Al₂Cu (space group P3̄m1) by r2SCAN => calculated band gap 0.00 eV [experiment: Al2Cu (Al2Cu type, I4/mcm): band gap = 0 eV (a metal, no gap)]
Cs₃Rb₂CuBiSb (space group R3m) by LC-ωPBE => calculated band gap 5.33 eV
chalcopyrite CdSnP₂ (space group I4̄2d), (100)-plane biaxial strain: -1% by B3PW91 => calculated band gap 1.50 eV [experiment: unstrained CdSnP2 (I-42d): band gap = 1.17 eV]
ZrMoWO₈ (space group Cm) by evGW0@PBEsol => calculated band gap 4.98 eV
BaSrZrTaO₆ (space group P4/nmm), sheared by +1.5% between the [001] and [110] axes by HSE06 => calculated band gap 0.00 eV
Ru₂AgCu₃ (space group Amm2), +3% axial strain along [001] at fixed cross-section by HISS => calculated band gap 0.00 eV
BaMoV₂O₈ (space group P3̄m1) by PBEsol+DMFT => calculated band gap 0.00 eV
AgBiSiSe₄ (space group C2), C2 configuration by HSE06 (remark: doubtful: the cells may differ in a second way, such as a distortion that only some of them made, so their differences needn't come from the stated change) => calculated band gap 1.75 eV
RuFeP₄ (space group P2/m), (001)-plane biaxial strain: +2% by LDA (remark: doubtful: the gap is so narrow that the bands may be crossed or inverted) => calculated band gap 0.14 eV
La₃In₂Ga (space group P3̄m1), (112̄0)-plane biaxial strain: +0.8% by HISS+SOC => calculated band gap 0.00 eV
HfTa₆P₄ (space group P6̄m2) by HSE06 => calculated band gap 0.00 eV
HfZr₄Zn (space group P4/mmm), (100)-plane biaxial strain: +0.75% by PBEsol => calculated band gap 0.00 eV
La₂PdCuSi₄ (space group Amm2) by LDA => calculated band gap 0.00 eV
Ge₂Sn₃ZnO₆ (space group P4mm), at 2 gigapascals by GW (G0W0@r²SCAN) => calculated band gap 1.02 eV
Cs2WO3 (space group P-62c) by HSEsol => calculated band gap 3.38 eV
Al₂PAs (space group R3m) by HSE06 => calculated band gap 2.05 eV